Compound & Symmetry & Case & Method & Remark & Result & experiment \\
\hline
tetragonal Sn6LaLu & P4/mmm & - & SevenNet-0 (machine-learned potential) & - & Voigt–Reuss–Hill shear modulus 6.57 GPa; aggregate Young's modulus Y (VRH) 18.97 GPa; elastic tensor component C11 58.17 GPa; elastic tensor component C12 56.56 GPa; elastic tensor component C13 51.57 GPa; elastic tensor component C33 65.23 GPa & - \\
cubic LaAlO3 & Pm-3m & - & DFT-LDA & - & volume 10.5 Å3/atom & volume 11.11 Å³/atom (diffraction) \\
trigonal VZr2HfO8 & P3m1 & - & rev-vdW-DF2 & - & heat of formation -3.10 eV per atom & - \\
monoclinic ordered Cd0.5Zn0.5WO4 & P2 & +0.8% biaxial strain in the (100) plane & PBEsol+U & doubtful & hole effective mass (harmonic mean over directions) 1.224 mₑ & - \\
tetragonal AlCu2Co2 & I4/mmm & - & GGA-PBE & - & volume 11.6 Å3/atom & - \\
β-carborundum & - & - & GGA-PBE & - & heat of formation -0.27 eV per atom & formation enthalpy -65.3 kJ/mol (cubic, beta, 298.15 K) \\
trigonal ordered In0.5Ga0.5N & P3m1 & +0.5% uniaxial strain along [0001] & PET-OMAD-S (machine-learned potential) & - & volume 13.5 Å3/atom & - \\
tetragonal chromium orthoniobate & I-4m2 & +2% biaxial strain in the (001) plane & r²SCAN & - & magnetization M 0.50 μB/atom & - \\
wurtzite BP & P63mc & +1% biaxial strain in the (0001) plane & GW (G0W0@PBE) & - & theoretical energy band gap 1.85 eV & unstrained BP (zinc blende, F-43m): band gap 2.0 eV \\
rock-salt InSe & Fm-3m & - & MACE-MPA-0 (machine-learned potential) & - & heat of formation -0.45 eV per atom & InSe (phase not stated): formation enthalpy -118 kJ/mol (298.15 K) \\
rhombohedral molybdenum(IV) sulfide & - & - & GFN1-xTB (tight binding) & doubtful: it relaxed to a cell whose proportions differ from the given one's by over 8% & theoretical energy band gap 1.05 eV & - \\
trigonal Bi3Sn2Ag3Au7 & P3m1 & at 1.5 GPa & GGA-PBE & - & volume 23.3 Å3/atom & - \\